Within SevenNet-0 (machine-learned potential), Fe1 Ni2 S4 [C2/m, #12] (remark: doubtful: it relaxed to a cell whose proportions differ from the given one's by over 8%) is found to have a volume of 14.1 Å³ per atom. Measurements on Fe1 Ni2 S4 (Fd-3m) find a volume of 15.14 Å³/atom (diffraction).
Within r2SCAN50, Ba5Ta4O15 [P-3m1] (+1.6% uniaxial strain along [1-100]) is found to have a calculated smallest direct gap of 7.911 eV, an energy relative to the unstrained cell of 2.459 meV/atom and a uniaxial stress, positive in tension of 3.460 GPa.
Within r2SCAN, Cu3 Li1 [Pmm2, #25] (with the lattice vectors of PdCu3) is found to have a mean distance to the nearest neighbour of 2.545 Å and a mean distance from the Li site to its 12 nearest neighbours of 2.611 Å.
Al3 Zn1 Zr2 [R-3m, #166] was studied in PBEsol, where its resistivity times mean free path, ρλ (along c) equals 24.98 10⁻¹⁶ Ω m².
F6 In1 Sr1 [Fm-3m, #225] (with the lattice vectors of CaInF6) was studied in r2SCAN, where its density of states within about 0.2 eV of the Fermi level equals 1.847 states/eV per atom.
Hf1 Te6 Ti1 [Pm, #6] was studied in r2SCAN+D3(BJ), where its lowest optical phonon at the zone centre (negative if imaginary) equals 35.30 cm⁻¹.
Al3 As1 In1 P3 [Pmm2, #25] (pressurized to 4.5 GPa) was studied in MN15, where its calculated band gap equals 3.13 eV.
TiWS2Te2 [P-6m2] was studied in rVV10, where its volume equals 22.7 Å³ per atom.
Ba1 F1 Mg1 P1 [P4/nmm, #129] was studied in r2SCAN (remark: without LO-TO splitting), where its top optical phonon equals 377 cm⁻¹.
Within HSE06, Rh1 Ta1 [P2/m, #10] (remark: doubtful: it includes the strain energy of another functional's geometry) is found to have an energy relative to the P4/mmm structure of 21.41 meV/atom.
Within MS0, In3Al2P3As2 [R3m] is found to have a volume of 24.7 Å³ per atom.
Within HSE06, Al3 Pt1 Rh2 [P4/mmm, #123] (remark: doubtful: it includes the strain energy of another functional's geometry) is found to have an energy of formation of -1.25 eV per atom.
Within r2SCAN, barium triselenide [P-42_1m, #113] (uniaxial strain ∥ [100]: +2.4%) is found to have a lattice constant c of 4.267 Å, a density of 5.321 g/cm³, a mean distance to the nearest neighbour of 2.628 Å, a shortest distance from Se to its first shell of neighbours of 2.383 Å, a longest distance from Se to its first shell of neighbours of 2.383 Å and a mean transverse strain of -0.793 %. When unstrained BaSe3 (BaS3 type, P-421m) is measured, the density is 5.52 g/cm³ (X-ray powder diffraction). When unstrained BaSe3 (P-421m) is measured, a = 7.28, c = 4.25 Å (powder, Guinier X-ray diffraction).
C2 N1 Ru1 W2 [Amm2, #38] was studied in r2SCAN, where its density of states within about 0.2 eV of the Fermi level equals 0.292 states/eV per atom, its Drude plasma energy (mean over directions) equals 3.322 eV and its resistivity times mean free path, ρλ (mean over directions) equals 19.01 10⁻¹⁶ Ω m².
wurtzite beryllium telluride was studied in PET-OMAD-S (machine-learned potential), where its shear modulus (Hill average) equals 40.41 GPa, its Young's modulus (Hill average) equals 98.72 GPa, its elastic constant C11 equals 117.4 GPa, its elastic constant C12 equals 36.39 GPa, its elastic constant C13 equals 22.03 GPa and its elastic constant C33 equals 136.3 GPa.
Within HISS, Ni2 Ti1 [Cmcm, #63] (uniaxial strain ∥ [010]: +2%) (remark: doubtful: the average over energy may be far from the value at the Fermi level itself, and can even change the other way) is found to have a density of states within about 0.2 eV of the Fermi level of 0.460 states/eV per atom.
Al2 O3 S3 Si2 [P1, #1] was studied in SevenNet-0 (machine-learned potential), where its elastic Debye temperature equals 490.1 K.
Within HISS, Co1 Ni7 [Fm-3m, #225] is found to have a spin polarisation near the Fermi level of -38.50 % and a largest spin moment on one atom of 2.181 μB.
Within HSE06, Ge1 Ti2 [I4/mcm, #140] is found to have a lowest optical phonon at the zone centre (negative if imaginary) of 88.86 cm⁻¹.
MgSO4 [Cmcm] was studied in LDA, where its elastic Debye temperature equals 645.9 K.
BaTa2S6 [P-31m] was studied in v2-sregTM, where its calculated band gap equals 1.66 eV.
CuPt-ordered InAlP2 [R3m, #160] (pressurized to 4 GPa) was studied in LDA, where its volume equals 21.5 Å³ per atom.
In2BiSbS6 [Pmn21] was studied in SOGGA (remark: doubtful), where its hole mass (harmonic mean over directions) equals 0.852 m_e.
SrCaAuSb [I-4m2] was studied in HSE06, where its highest zone-centre vibration of the computed cell equals 191.5 cm⁻¹ and its energy of mixing from Sr2AuSb and Ca2AuSb in the Fm-3m structure equals 12.79 meV/atom.